DFT results

With BLYP, we obtain for monoclinic Al2Hf2O7 [C2/m, no. 12] an electron effective mass of 0.67 electron masses.
With HSE06+D3, we obtain for trigonal Li2TeCl6 [P-31m, no. 162] (uniaxially strained by +4.5% along [1-100]) a calculated smallest direct gap of 3.492 eV, an energy relative to the unstrained cell of 4.731 meV/atom and a uniaxial stress, positive in tension of 1.404 GPa.
Calculations on tetragonal Ta5RuGe2 [P-4m2, no. 115] (lattice parameters set to V5RuGe2 values) with hybrid DFT (HSE06) yield a calculated band gap of 0.00 eV.
Calculations on orthorhombic Cd2SbPO6 [Cmcm, no. 63] with HSE12s yield a calculated band gap of 4.06 eV.
With WC, we obtain for C15 TiCo2 a density of states within about 0.2 eV of the Fermi level of 1.388 states/eV per atom.
Calculations on tetragonal SrPd2GaP [I4mm, no. 107] with DFT (r2SCAN) yield a density of states within about 0.2 eV of the Fermi level of 0.536 states/eV per atom.
Calculations on orthorhombic Au2CuAlTe4 [Aem2, no. 39] with DFT-PBEsol yield a formation energy of -0.08 eV per atom.
With DFT (r2SCAN), we obtain for tetragonal Ba4Au8SnBiAs6 [I-42m, no. 121] a volume of 24.3 Å³ per atom.
Calculations on monoclinic Ge2C3 [C2/m, no. 12] with DFT (r2SCAN) yield a hole mass (harmonic mean over directions) of 0.231 m_e and a median energy of the optical transitions of 5.624 eV.
Calculations on YZrSbO6 [P312] with M06-SX yield a calculated band gap of 5.47 eV.
Calculations on monoclinic Cu2CdSiS2Te2 [C2, no. 5] with DFT-PBEsol yield a formation energy of -0.32 eV per atom.
With r2SCAN+rVV10, we obtain for triclinic C6H10INO2 [P-1, no. 2] (at 2 gigapascals) a volume of 8.8 Å³ per atom. In the lab, C6H10INO2 (P-1) at ambient pressure shows a volume of 10.57 Å³/atom (293 K, diffraction).